DFT results

[r2SCAN meta-GGA] tetragonal Ba2ZrNbO6 [P4/mmm], initial structure: P4/mmm: calculated electronic band gap = 0.00 eV
[PBE0] monoclinic ordered GeS0.375Se0.25Te0.375 [C2/m], at 1.5 gigapascals: calculated electronic band gap = 0.81 eV
[DFT-LDA] orthorhombic ordered Ta0.5Nb0.5WO4 [Cmmm]: calculated electronic band gap = 0.00 eV
[HSE06@PBE] tetragonal KGaF4 [I-4m2]: calculated electronic band gap = 7.86 eV
[GGA-PBEsol] orthorhombic ordered ZrSi0.5Ge0.5 [Pmmm]: calculated electronic band gap = 0.00 eV
[GGA-PBE] rock salt ZrAs, biaxially strained by +1% in the (001) plane: calculated electronic band gap = 0.00 eV [experiment: unstrained ZrAs (P63/mmc): band gap 0 eV (metallic, no gap)]
[rev-vdW-DF2] orthorhombic AlB7As8 [Pmm2]: calculated electronic band gap = 0.36 eV
[HSEsol] orthorhombic YSc2InN4 [Pmm2], biaxially strained by +1.6% in the (001) plane: calculated electronic band gap = 1.75 eV
[GW (G₀W₀@PBE)] rhombohedral LiF2H [R-3m], +2% equibiaxial strain in (0001), other strain components zero: calculated electronic band gap = 12.27 eV
[PBE0@PBE] SnGeSi2O8 [C2], -1% biaxial strain in the (010) plane: calculated electronic band gap = 6.11 eV
[RPBE] orthorhombic TiSi [Cmmm], biaxially strained by +1.5% in the (010) plane: calculated electronic band gap = 0.00 eV [experiment: unstrained TiSi (Pnma): band gap 0 eV (metallic, no gap)]
[GGA-PBE] tetragonal Au2Cu2InSn [I4mm], under +1.12% shear between [110] and [001]: calculated electronic band gap = 0.00 eV
[HSE06 hybrid DFT] SbScSe2Te [R3m]: calculated electronic band gap = 0.77 eV
[DFT-LDA] monoclinic ordered Sn0.1Si0.4Ge0.5 [Cm], -3% [001] uniaxial strain (remark: doubtful: the gap is so narrow that the bands may be crossed or inverted): calculated electronic band gap = 0.06 eV
[GW (G₀W₀@LDA)] tetragonal perovskite PbTiO3, biaxially strained by +1% in the (001) plane: calculated electronic band gap = 3.46 eV
[r2SCAN meta-GGA] monoclinic InScO3 [C2/m]: calculated electronic band gap = 3.53 eV